Computed values

According to HSE06 hybrid DFT, YGaSnSi (P4/mmm) has a formation energy of -0.4 eV per atom.

At the LAK level, MgSr2Se3 (No. 71) (remark: doubtful: it includes the strain energy of another functional's geometry) shows a formation energy of -1.9 eV per atom.

At the PET-OMAD-S (machine-learned potential) level, rock-salt ZnS shows a formation energy of -0.6 eV per atom. In the lab, ZnS (F-43m) shows a formation enthalpy of -206 kJ/mol (298 K, thermochemical tables).

According to optB88-vdW, Al3Ga4Sb4As3 (No. 44) (remark: doubtful: it includes the strain energy of another functional's geometry) has a formation energy of -0.2 eV per atom.

According to BEEF-vdW, CoFe6 (No. 166) (remark: doubtful: it includes the strain energy of another functional's geometry) has a formation energy of 0.0 eV per atom.

According to RPA@r2SCAN, TiSe2 (No. 166) has a formation energy of -1.2 eV per atom.

At the optB86b-vdW level, Cu6LuN8 (No. 225) (remark: doubtful: it includes the strain energy of another functional's geometry) shows a formation energy of 0.6 eV per atom.

At the RPA@r2SCAN level, CdMnS2 (No. 115) (remark: not the ground state) shows a formation energy of -0.9 eV per atom.

At the DFT-LDA level, CsRbOsCl4Br2 (I-4m2) (remark: doubtful: it includes the strain energy of another functional's geometry) shows a formation energy of -1.3 eV per atom.

At the DFT (PBEsol) level, Pd5Pt2Fe2Mn (No. 123) shows a formation energy of -0.1 eV per atom.

According to PET-OMat-S (machine-learned potential), Ga2Au2Pt3 (No. 166) has a formation energy of -0.3 eV per atom.

According to DFT (PBEsol), V2ScB6 (No. 191) (P6/mmm order with 42% unlike pairs) has a formation energy of -0.9 eV per atom.

At the MS-PBEl level, Hg3Be2S4Se (No. 44) (remark: doubtful: it includes the strain energy of another functional's geometry) shows a formation energy of -0.4 eV per atom.

At the r2SCAN meta-GGA level, GaZn2Ge (No. 51) (remark: doubtful: it relaxed to a cell whose proportions differ from the given one's by over 8%) shows a formation energy of 0.2 eV per atom.

At the r2SCAN meta-GGA level, Cd2ZnMg3S4Se2 (No. 1) shows a formation energy of -1.2 eV per atom.

According to LAK, Cs5KAs2 (P-6m2) (remark: doubtful: it includes the strain energy of another functional's geometry) has a formation energy of -0.4 eV per atom.

At the r2SCAN+rVV10 level, MoWS4 (No. 8) (remark: doubtful: it includes the strain energy of another functional's geometry) shows a formation energy of -1.0 eV per atom.

At the rev-vdW-DF2 level, Ga8Te5Se3 (Pm) (Pm order with 47% unlike pairs) shows a formation energy of -0.4 eV per atom.

At the LAK level, GaAg2AsSe4 (No. 82) shows a formation energy of -0.3 eV per atom.

According to N12, Ga3PBi2 (No. 123) has a formation energy of 0.0 eV per atom.

According to DFT (PBEsol), InPt4Sc5 (No. 123) has a formation energy of -1.1 eV per atom.

At the PET-MAD-S 1.6 (machine-learned potential) level, Mg2Cd3SeTe4 (Cm) shows a formation energy of -0.8 eV per atom.

At the SevenNet-0+D3(BJ) (machine-learned potential) level, TaNa2CsSe3S (No. 8) (remark: doubtful: it relaxed to a cell whose proportions differ from the given one's by over 8%) shows a formation energy of -1.1 eV per atom.

At the r2SCAN meta-GGA level, AgTcF6 (No. 148) shows a formation energy of -2.0 eV per atom.

At the r2SCAN meta-GGA level, Cu4AuSr (No. 187) shows a formation energy of -0.2 eV per atom.

According to SevenNet-l3i5 (machine-learned potential), NbBi2CaO6 (No. 146) has a formation energy of -2.0 eV per atom.

According to DFT (PBEsol), Pd3Ni2Ru4 (No. 71) has a formation energy of 0.2 eV per atom.

According to DFT-LDA, SnNbS4 (No. 59) has a formation energy of -0.8 eV per atom.

At the PET-OMat-S (machine-learned potential) level, In5N3As2 (No. 5) shows a formation energy of 0.0 eV per atom.

At the HSE06 hybrid DFT level, β-SrSi2 (I41/amd) shows a formation energy of -0.3 eV per atom. Measurements on SrSi2 (I41/amd) find a formation enthalpy of -0.4177 eV/atom (298 K, Knudsen effusion mass spectrometry and weight loss).

At the rev-vdW-DF2 level, PtSnNbS6 (No. 156) shows a formation energy of -0.7 eV per atom.

According to DFT (PBEsol), FeMgO2 (No. 123) has a formation energy of -1.8 eV per atom.